DD-RSH-CAM with spin-orbit coupling predicts that CdGe2O5 (P-1) has a computed excess of the least direct gap over the band gap by DD-RSH-CAM of 0.15 eV.
r2SCAN+rVV10 gives AgCuAl2S4 (I-4) an energy of formation of -0.9 eV/atom.
r2SCAN+U gives gamma-nickel orthosilicate an energy of formation of -2.0 eV/atom. As measured, it has a formation enthalpy of -328 kcal/mol (spinel, 298 K).
Boltzmann equation in the hybrid HSE06 gives Li4Fe(As3O9)2·4H2O (P-1) (temperature: 300) (remark: without scattering by spins) a mean lattice thermal conductivity at 300 K by the Boltzmann equation in HSE06 of 1.14 W/(m K), a lattice thermal conductivity in its worst direction at 300 K by the Boltzmann equation in HSE06 of 1.03 W/(m K) and a ratio of the best direction's lattice thermal conductivity to the worst's at 300 K by the Boltzmann equation in HSE06 of 1.23.
linear response in r2SCAN gives Sc4ZnS2 (Cmcm) an electron-phonon coupling λ of 0.50.
HSE06 with spin-orbit coupling where it matters, at 300 K predicts that CdMn2Cl6 (P-31m) (remark: without spin-orbit coupling) has a density-of-states mass of the electrons in HSE06 of 0.51 mₑ.
r2SCAN+U with the gap of HSE06, with independent particles gives orthorhombic vanadium(III) phosphate (Cmcm) a film's extinction coefficient k at 193 nm of 0.29 and a film's refractive index n at 193 nm of 2.03.
Boltzmann equation in r2SCAN gives monoclinic hafnium oxide a share of the lattice thermal conductivity that is tunnelling between modes in r2SCAN at 300 K of 2.87 %, a ratio of the best direction's lattice thermal conductivity to the worst's at 300 K by the Boltzmann equation in r2SCAN of 1.35, a lattice thermal conductivity in its worst direction at 300 K by the Boltzmann equation in r2SCAN of 10.30 W/(m K), a mean width of the phonons, as a share of their frequency, in r2SCAN at 300 K of 1.4 % and a mean lattice thermal conductivity at 300 K by the Boltzmann equation in r2SCAN of 12.35 W/(m K). Experiment gives HfO2 (P21/c) a thermal conductivity of 1.14 W/(m K) (monoclinic).
phonons at Γ and the response to a field (r2SCAN) predicts that Ag2CdGeS4 (Pmn21) (temperature: 600, bands: hse06, carriers: electrons, doping: 19) has a static permittivity, as AMSET was given it of 9.2 and a polar phonon's effective energy of 28 meV.
AMSET without the carriers' screening of phonons (r2SCAN's bands fitted to HSE06's, with spin-orbit coupling) gives Hg2ZnTe2S (Cmc21) a mobility of electrons at 600 K by AMSET of 349 cm²/(V s), a peak power factor with electrons at 600 K by AMSET of 4.3 μW/(cm K²), a Seebeck coefficient with 10¹⁹ electrons per cm³ at 600 K by AMSET of -102 μV/K, a peak figure of merit with electrons at 600 K for an assumed lattice of 0.21, a mobility of electrons at 600 K by AMSET along the second-best axis of 328 cm²/(V s) and a rate at which polar phonons scatter electrons in the pure crystal at 600 K of 57.4 per ps.
r2SCAN meta-GGA gives Tm4HgS2 (Cmcm) a plasma energy in r2SCAN of 2.85 eV, a resistivity at 300 K of a square wire 8 nm wide in r2SCAN of 51.2 μΩ cm, a phonon-limited resistivity at 77 K by Ziman's formula of 14.00 μΩ cm, a Drude lifetime of the electrons at 300 K in r2SCAN of 8.7 fs, a rise of the phonon-limited resistivity with temperature at 300 K in r2SCAN of 0.350 % per K and a ratio of the highest to the lowest resistivity by direction in r2SCAN of 3.74.
HSE06 with spin-orbit coupling predicts that Ga5As3Se3 (Pmm2) has a computed band gap of 1.4 eV. In the lab, Ga2.5As1.5Se1.5 (alloy, sphalerite, F-43m) shows a band gap of 1.6 eV (conductivity and Hall vs temperature).
r2SCAN meta-GGA predicts that the (10-13) surface of LaAl2Si2 (P-3m1) has a surface energy of 0.9 J/m2.
Boltzmann equation in r2SCAN+U, with Gd's mass set to 47.9 gives orthorhombic Gd2TiO5 (temperature: 300, mass of: Gd, mass: 47.9) (remark: without scattering by spins) a lattice thermal conductivity along b at 300 K by the Boltzmann equation in r2SCAN+U, with one element's mass changed of 12.23 W/(m K) and a lattice thermal conductivity along c at 300 K by the Boltzmann equation in r2SCAN+U, with one element's mass changed of 6.39 W/(m K).
r2SCAN meta-GGA predicts that CsTh2(PO4)3 (C2/c) has a volume of 14 Å³/atom.
r2SCAN meta-GGA gives fluorite-type nickel disilicide a width of the hyperbolic range of photon energy of 0.00 eV, a chroma C* of 7, a lightness L* of 73, a redness a* of -1, a yellowness b* of -7 and a least plasma energy over polarisations of 5.37 eV.
r2SCAN meta-GGA gives TiPt2Cu (I4/mmm) a root-mean-square Fermi velocity of 5.45 10⁵ m/s, a plasma frequency along a of 3.98 eV, a plasma frequency along b of 3.98 eV and a plasma frequency along c of 6.21 eV.
r2SCAN meta-GGA predicts that Y3SiO (Pnma) has a bulk modulus of 88 GPa.
HSE06 with spin-orbit coupling where it matters, averaged at 300 K, over all directions gives chalcopyrite cadmium silicon arsenide a mean hole mass in HSE06 of 0.29 mₑ.
r2SCAN meta-GGA gives YZn3Ga (I4mm) a density of 6.62 g/cm³, an energy above competing phases of 4 meV/atom, a cohesive energy of 2.74 eV/atom and a states at Fermi level of 0.33 per eV per atom.
r2SCAN meta-GGA gives Hg2CdTe2S (Cmc21) an electron-phonon coupling λ with 0.1 holes per atom in r2SCAN of 0.46, a logarithmic mean energy of the phonons that couple with 0.1 holes per atom in r2SCAN of 4.7 meV, a superconducting temperature by anisotropic theory with 0.1 holes per atom in r2SCAN of 0.3 K and a superconducting temperature with 0.1 holes per atom in r2SCAN of 0.3 K.
r2SCAN meta-GGA gives La4ZrN5 (C2/m) a density of 7.01 g/cm³, an energy above competing phases of 25 meV/atom, a cohesive energy of 6.13 eV/atom and a states at Fermi level of 0.18 per eV per atom.
r2SCAN meta-GGA predicts that anhydrite (calcium sulfate) (remark: without LO-TO splitting) has a top optical phonon of 1160 cm-1. As measured, it has a highest zone-centre phonon of 1160 cm⁻¹ (Raman).
HSE06 hybrid DFT predicts that Zn3Ta2O8 (C2/c) has a computed band gap of 5.4 eV. Experiment gives it a band gap of 4.5 eV (powder, UV-Vis diffuse reflectance).
PBE0 gives BaBi2O6 (P-31m) a net moment of 0.0 μB/atom.
DFT (PBEsol) predicts that the (150) surface of CaNiIn4 (Cmcm) (without spin polarization) has a work function of 3.9 eV.
r2SCAN meta-GGA gives ScHfSn (P63/mmc) a bulk modulus of 95 GPa.
r2SCAN meta-GGA gives Sc5SeS5 (C2/m) a resistivity at 300 K of a square wire 8 nm wide in r2SCAN, with any correction for spin-orbit coupling of 36.8 μΩ cm, a Drude lifetime of the electrons at 300 K in r2SCAN, with any correction for spin-orbit coupling of 9.6 fs, a phonon-limited resistivity at 77 K by Ziman's formula in r2SCAN, with any correction for spin-orbit coupling of 3.68 μΩ cm, a plasma energy in r2SCAN, with any correction for spin-orbit coupling of 3.99 eV, a rise of the phonon-limited resistivity with temperature at 300 K in r2SCAN, with any correction for spin-orbit coupling of 0.381 % per K and a ratio of the highest to the lowest resistivity by direction in r2SCAN, with any correction for spin-orbit coupling of 1.75.
r2SCAN meta-GGA gives ordered In0.875Al0.125As (F-43m) an electronic permittivity by r2SCAN of 11.97.
r2SCAN+rVV10 predicts that the (130) surface of LaGeBi (Cmcm) has a surface energy of 0.9 J/m2.
r2SCAN+rVV10 predicts that Cs2P2S6 (Immm) has a lattice thermal conductivity along a at 300 K by the Boltzmann equation in r2SCAN of 1.08 W/(m K), a lattice thermal conductivity along b at 300 K by the Boltzmann equation in r2SCAN of 0.51 W/(m K), a lattice thermal conductivity along c at 300 K by the Boltzmann equation in r2SCAN of 0.75 W/(m K), a free path beyond which half of the heat is carried at 300 K by the Boltzmann equation in r2SCAN of 8.8 nm, a mean lattice thermal conductivity with one isotope of each element at 300 K by the Boltzmann equation in r2SCAN of 0.79 W/(m K) and a share of the heat-carrying phonons' scattering that is by four-phonon collisions at 300 K by the Boltzmann equation in r2SCAN of 16.9 %.
HSEsol predicts that Mg2CdTe3 (Cc) has a computed band gap of 2.6 eV.